trigonal Sn2PtSe6 (P-31m, No. 162) by rev-vdW-DF2 -> C13 17.76 GPa, C33 24.49 GPa, C44 8.21 GPa, ν_VRH 0.263
tetragonal MgCdPt2In2 (P-4m2, No. 115), biaxially strained by +1% in the (001) plane by rMS-RPBEl -> density of states N(E) averaged over approximately EF ± 0.2 eV 0.415 states/eV per atom
rock-salt zirconium monocarbide, uniaxially strained by +1% along [111] by CHGNet 0.3.0 (machine-learned potential) -> atomic volume 13.2 Å^3/atom; vs expt.: unstrained ZrC (Fm-3m): volume 12.98 Å³/atom (298 K, diffraction)
orthorhombic Rh2Zr3Cd (Fmmm, No. 69) by TPSS -> density of states N(E) averaged over approximately EF ± 0.2 eV 0.901 states/eV per atom
Cs2LiAlCl6 (P-3m1) by HSEsol -> computed electronic band gap 6.05 eV
monoclinic AgCa2Br5 (C2/c, No. 15) by HSE -> computed electronic band gap 3.45 eV
tetragonal Zr2TaIn (P4/mmm, No. 123) by MS-PBEl -> density of states N(E) averaged over approximately EF ± 0.2 eV 0.965 states/eV per atom, Fermi velocity averaged over the Fermi surface 3.503 10⁵ m/s
Sb4Se3 (Pnma) by r2SCAN+D3(BJ) -> D_calc 5.223 g cm⁻³, ⟨dNN⟩ 2.575 Å, lattice constant a 9.665 Å, cell parameter along the b axis 8.678 Å, c lattice constant 10.98 Å, average distance from the Sb site to its 3 nearest neighbors 2.734 Å
defect stannite zinc gallium selenide (I-42m, No. 121) by r²SCAN (remark: without LO-TO splitting) -> highest Γ-point phonon frequency 272 cm⁻¹; vs expt.: ZnGa2Se4 (alloy, I-42m): highest zone-centre phonon 265.3 cm⁻¹ (Raman)
monoclinic AlGa2PO7 (Cm, No. 8) by r2SCAN+D4 (remark: doubtful) -> mh* (harmonic average over directions) 2.539 mₑ
cubic La2InSi (Fm-3m, No. 225) by r²SCAN -> density of states N(E) averaged over approximately EF ± 0.2 eV 0.781 states/eV per atom, Fermi velocity averaged over the Fermi surface 4.107 10⁵ m/s, ħω_p (directional average) 4.090 eV, directionally averaged resistivity–mean free path product 17.68 10⁻¹⁶ Ω m²
CsGaGeBrCl5 (P1) by GGA-PBEsol (remark: doubtful) -> mh* (harmonic average over directions) 5.555 mₑ
monoclinic Tl2MoO2S2 (C2/c, No. 15) by HSE12s -> transverse wave speed cT in a polycrystalline solid 0.789 km s⁻¹, Debye temperature from elastic wave velocities 89.42 K
orthorhombic TaWMo4 (Cmmm, No. 65), biaxially strained by -1% in the (010) plane by GGA-PBEsol -> atomic volume 15.5 Å^3/atom
tetragonal YNi2Si2 (I4/mmm, No. 139), +2% equibiaxial strain in (110), other strain components zero by GGA-PBEsol -> density of states N(E) averaged over approximately EF ± 0.2 eV 0.655 states/eV per atom, total energy per atom referenced to zero strain 11.95 meV per atom, mean in-plane stress (negative in compression) 6.185 GPa
LaSi5 (Immm) by GGA-PBEsol -> atomic volume 18.0 Å^3/atom